DFT results

Calculations on Al₆RhSr in P4/mmm with HSE06 yield a computed band gap of 0.0 eV.
Calculations on CsNaPH in P3m1 with optB88-vdW yield a volume of 27 Å³ per atom.
Calculations on BaFI in P-6m2 with LDA yield a volume of 28 Å³ per atom. When BaFI (P4/nmm) is measured, the volume is 28.74 Å³/atom (diffraction).
With PBEsol, we obtain for AsCsMg₂NaSb in Imm2 a formation energy of -0.6 eV per atom.
Calculations on delafossite CuLaO₂ in R3̄m with r2SCAN (remark: without LO-TO splitting) yield a highest zone-center phonon of 652 cm⁻¹. When it is measured, the highest zone-centre phonon is 652 cm⁻¹ (3-layer polytype, powder, Raman).
With PBEsol, we obtain for Ti2AlN in P63/mmc (+2% uniaxial strain along [1-100]) (remark: without LO-TO splitting) a highest zone-center phonon of 618 cm⁻¹.
Calculations on CuGe₄SSe₄ in R3m with r2SCAN (remark: doubtful: it relaxed to a cell whose proportions differ from the given one's by over 8%) yield a volume of 23 Å³ per atom.
With LDA, we obtain for CaNbO₃ in R3c (remark: doubtful: it includes the strain energy of another functional's geometry) a formation energy of -3.2 eV per atom.